DFT results

## ordered Ge₀.₇₅Si₀.₂₅ [P6̄m2, no. 187], +1% axial strain in the [0001] direction
DFT-LDA results
atomic volume: 22.0 Å³/atom

## Ni2SeO [P4/mmm]
CHGNet 0.3.0 (machine-learned potential) results
atomic volume: 12.3 Å³/atom

## YSc₄InN₆ [Cm, no. 8]
SevenNet-0+D3(BJ) (machine-learned potential) results
atomic volume: 12.0 Å³/atom

## copper(I) gallium oxide [I4mm, no. 107], P = 16 GPa
r²SCAN+D3(BJ) results
atomic volume: 10.4 Å³/atom
measured: CuGaO2 (R-3m) at ambient pressure: volume 11.32 Å³/atom (diffraction)

## ZrHf₂Nb [Pmm2, no. 25]
GGA-PBE results
atomic volume: 21.5 Å³/atom

## cubic perovskite calcium titanium trioxide
PET-MAD-S 1.6 (machine-learned potential) results
atomic volume: 11.4 Å³/atom
measured: CaTiO3 (Pnma): volume 11.18 Å³/atom (298 K, diffraction)

## TaGe2 [I4/mmm]
PET-OMat-S (machine-learned potential) results
atomic volume: 16.5 Å³/atom
measured: TaGe2 (P6222): volume 15.79 Å³/atom (diffraction)

## LaGaAl₂Sb₄ [Cm, no. 8]
r²SCAN results
atomic volume: 30.9 Å³/atom

## La₃Si₂ [P4/mbm, no. 127], -1.6% biaxial strain parallel to (001)
SevenNet-l3i5 (machine-learned potential) results
atomic volume: 27.6 Å³/atom

## MgZnSn2O6 [R3], +1.5% biaxial strain in the (0001) plane
MACE-MPA-0 (machine-learned potential) results
atomic volume: 12.0 Å³/atom

## tetragonal calcium dichloride
PET-MAD-S 1.6 (machine-learned potential) results
atomic volume: 28.6 Å³/atom
measured: CaCl2 (Pnnm): volume 28.09 Å³/atom (diffraction)

## Tl₂Ag₂SnS₄ [Ibam, no. 72]
MACE-MPA-0 (machine-learned potential) results
atomic volume: 26.2 Å³/atom

## ordered Ge₀.₅Si₀.₅O₂ [F4̄3m, no. 216]
r²SCAN results
atomic volume: 18.7 Å³/atom

## ordered TlIn₀.₅Ga₀.₅F₃ [Fm3̄m, no. 225]
GGA-PBEsol results
atomic volume: 17.5 Å³/atom

## GeTi₃O₈ [Cmmm, no. 65]
PET-OMAD-S (machine-learned potential) results
atomic volume: 10.1 Å³/atom

## CsCl-type ruthenium monoaluminide, +2% biaxial strain parallel to (111)
GGA-PBE results
atomic volume: 13.9 Å³/atom
measured: unstrained RuAl (Pm-3m): volume 13.39 Å³/atom (diffraction)